First-principles data

PBEsol gives Mg2InSbO6 in R3 (+1% uniaxial strain along [0001]) a cell volume per atom of 11 A^3/atom. HSE06+D3 gives CO2 in Pbcn, No. 60 (at 4.5 GPa) (remark: doubtful) a direction-averaged hole mass mh (harmonic mean) of 2.217 m_e. optB88-vdW gives HfSnS2Se2 in Cm, No. 8 a bulk modulus K of 31 GPa. PET-OMAD-S (machine-learned potential) gives Sc3Sb2Se in Immm, No. 71 a Voigt–Reuss–Hill shear modulus of 41.73 GPa, an isotropic Young's modulus in the Voigt–Reuss–Hill (VRH) scheme of 106.3 GPa, a Poisson's ratio (Voigt–Reuss–Hill average) of 0.273, a polycrystalline longitudinal elastic wave velocity vl of 4.912 km s⁻¹, a transverse sound velocity vt of the polycrystalline aggregate of 2.744 km s⁻¹ and a θD from the mean sound velocity of 320.6 K. vdW-DF-cx gives ZrNbPt12Sb2 in I4/mmm, No. 139 (remark: doubtful: it includes the strain energy of another functional's geometry) a ΔEf of -0.5 eV atom⁻¹. LDA predicts that V3CuN in Pm-3m, No. 221 (on the lattice of Co3CuN) has a bulk modulus K of 468 GPa. vdW-DF2 predicts that C18H12N4 in P-1, No. 2 (+3% biaxial strain in the (001) plane, other dimensions held) (remark: doubtful) has a CBM effective mass of 1.73 m_e. B1WC predicts that YSeS in Cm, No. 8 has a calculated energy band gap of 2.6 eV. PBEsol gives ordered AgCl0.5I0.5 in P3m1, No. 156 (+0.5% uniaxial strain along [11-20]) an average transverse strain of -0.217 %. Stillinger-Weber (force field) predicts that Hg5ZnS2Te4 in P3m1, No. 156 has a Voigt–Reuss–Hill shear modulus of 16.81 GPa, an isotropic Young's modulus in the Voigt–Reuss–Hill (VRH) scheme of 45.35 GPa, an elastic stiffness coefficient c11 of 72.05 GPa, an elastic stiffness coefficient c12 of 38.37 GPa, an elastic stiffness coefficient c13 of 37.19 GPa and an elastic stiffness coefficient c33 of 81.31 GPa. PBEsol+DMFT gives Nb2Pt3 in Immm, No. 71 a max. long-lived d moment (PM state) of 0.079 Bohr magnetons, a largest instantaneous d-shell magnetic moment of 1.722 Bohr magnetons and an effective mass enhancement of 1.073. rVV10 predicts that Xe in P6_3/mmc, No. 194 (-2.4% biaxial strain in the (0001) plane) has a cell volume per atom of 52 A^3/atom. r2SCAN predicts that Zr4HfAlN6 in C2/m (-1% biaxial strain in the (001) plane) has a cell volume per atom of 13 A^3/atom. HSE06 predicts that SnCdSe2 in P3m1, No. 156 (on the lattice of PbCdSe2) has a calculated smallest direct gap of 1.359 eV. PBEsol gives B4NP2Sb in P3m1, No. 156 a cell volume per atom of 12 A^3/atom. revPBE0 gives HoSb2O4Cl in P4/mmm, No. 123 a calculated energy band gap of 2.4 eV. PET-MAD-S 1.6 (machine-learned potential) predicts that Zn5HgSSe5 in R3, No. 146 has a lowest zone-center optical phonon frequency (negative if imaginary) of 38.52 cm⁻¹. When unstrained Ca2GeO4 (Pnma) is measured, the volume is 14.46 Å³/atom (295 K, diffraction). r2SCAN gives K2NiF4-type Ca2GeO4 (+0.75% biaxial strain in the (001) plane) a cell volume per atom of 12 A^3/atom. PBEsol gives In2VAsO8 in I-4, No. 82 a median photon energy of the optical transitions of 6.377 eV. r2SCAN gives YRu3B2 in P6/mmm, No. 191 a ΔEf of -0.5 eV atom⁻¹. MACE-MPA-0 (machine-learned potential) predicts that Pb5MgSe3Te3 in P3m1, No. 156 has a lowest zone-center optical phonon frequency (negative if imaginary) of 25.26 cm⁻¹. r2SCAN+D3(BJ) predicts that SeOI2 in Pmmn, No. 59 has a CBM effective mass of 0.32 m_e. PET-OMat-S (machine-learned potential) predicts that Mg2Cu5O7 in Imm2, No. 44 (remark: doubtful: it relaxed to a cell whose proportions differ from the given one's by over 8%) has a bulk modulus K of 128 GPa. PET-MAD-S 1.6 (machine-learned potential) gives Al5P2AsSb2 in R3m (R3m order with 21% unlike pairs) a cell volume per atom of 24 A^3/atom.